DFT-r2SCAN run on TcPt3 [Pm-3m, cubic] finished: bulk modulus = 255 GPa
r2SCAN+rVV10 run on Zn2AsCl [I-42d, tetragonal] finished: bulk modulus = 45 GPa
r2SCAN+rVV10 run on α-MnAs [P63/mmc, hexagonal] finished: bulk modulus = 73 GPa [measured: bulk modulus = 28.8 GPa (single crystal, Reuss value from compliances measured by Dörfler and Bärner)]
DFT-r2SCAN run on LiSr5GdMg5O12 [P21/m] finished: bulk modulus = 112 GPa
DFT-r2SCAN run on Y3Al2B3O12 [Ia-3d, cubic] finished: bulk modulus = 229 GPa
DFT-r2SCAN run on SrMgSi [Pnma, orthorhombic] finished: bulk modulus = 46 GPa
r2SCAN+U run on Nd3Cu2Hf(PO4)(SO4)3(TeO3)4 [P1, triclinic] finished: bulk modulus = 52 GPa
DFT-r2SCAN run on TlAlS2 [C2/c, monoclinic] finished: bulk modulus = 36 GPa
r2SCAN+rVV10 run on In2Ga4S9 [Cmc21, orthorhombic] finished: bulk modulus = 41 GPa
DFT-r2SCAN run on CsLaAu2Sb2 [P63/mmc, hexagonal] finished: bulk modulus = 41 GPa
DFT-r2SCAN run on phenakite-type Be2GeO4 finished: bulk modulus = 175 GPa
r2SCAN+rVV10 run on CdBe3Se4 [P21] finished: bulk modulus = 73 GPa
r2SCAN+U run on Al3TiO6 [P1, triclinic] finished: bulk modulus = 237 GPa
DFT-r2SCAN run on Ba3CaH2S3 [P4/mmm, tetragonal] finished: bulk modulus = 42 GPa
DFT-r2SCAN run on MgIn5Nb6O24 [P-1, triclinic] finished: bulk modulus = 171 GPa
DFT-PBEsol run on La5ON4 [I4/m] finished: bulk modulus = 136 GPa
DFT-r2SCAN run on ScTaO4 [C2/m, monoclinic] finished: bulk modulus = 177 GPa
DFT-r2SCAN run on Co15Ni2Sn [P4/nmm, tetragonal] finished: bulk modulus = 201 GPa
r2SCAN+rVV10 run on NaSi3BO8 [P21, monoclinic] finished: bulk modulus = 63 GPa [measured: NaSi3BO8 (reedmergnerite): bulk modulus = 68.7 GPa (single crystal, 298 K, pressure derivative fixed at 4, single-crystal X-ray diffraction)]
DFT-r2SCAN run on skutterudite-type NiP3 finished: bulk modulus = 127 GPa
DFT-r2SCAN run on Li2Hf3N4 [Immm, orthorhombic] finished: bulk modulus = 184 GPa
DFT-r2SCAN run on Be2BPN4 [Pc] finished: bulk modulus = 270 GPa
DFT-r2SCAN run on Zn2SiO4-V [Imma, orthorhombic] finished: bulk modulus = 189 GPa
DFT-r2SCAN run on Rb3SrIO6 [R3] finished: bulk modulus = 45 GPa